r2SCAN run on hexagonal Mn₄PbSb₃ (P6₃/mmc) finished: cell volume per atom = 22 Å³ per atom
r2SCAN run on tetragonal MnFeCu (P4/nmm) finished: cell volume per atom = 13 Å³ per atom
r2SCAN+U run on monoclinic BaV₄O₉ (P2/c) finished: cell volume per atom = 12 Å³ per atom; vs experiment: volume 11.67 Å³/atom (150 K, diffraction)
r2SCAN+rVV10 run on rhombohedral Ho₂LuAlS₆ (R3) finished: cell volume per atom = 22 Å³ per atom
r2SCAN run on cubic Li₂MgSi (F-43m) finished: cell volume per atom = 16 Å³ per atom
r2SCAN+rVV10 run on trigonal WHg₂P₂S₂ (P3m1) finished: cell volume per atom = 21 Å³ per atom
r2SCAN+D4 run on tetragonal V₂Pt₃ (I4/mmm) finished: cell volume per atom = 14 Å³ per atom
HSE06 run on alpha-BiB₃O₆ finished: cell volume per atom = 12 Å³ per atom; vs experiment: volume 11.13 Å³/atom (diffraction)
PBE run on orthorhombic Fe₂Pd₃Pt₃ (Pmmm) finished: cell volume per atom = 15 Å³ per atom
r2SCAN run on CuZnPS4 (I-4) finished: cell volume per atom = 19 Å³ per atom
r2SCAN run on tetragonal Mn₄FeGe (I4₁/amd) finished: cell volume per atom = 13 Å³ per atom
r2SCAN run on orthorhombic MoRhGeAs (Pmn2₁) finished: cell volume per atom = 16 Å³ per atom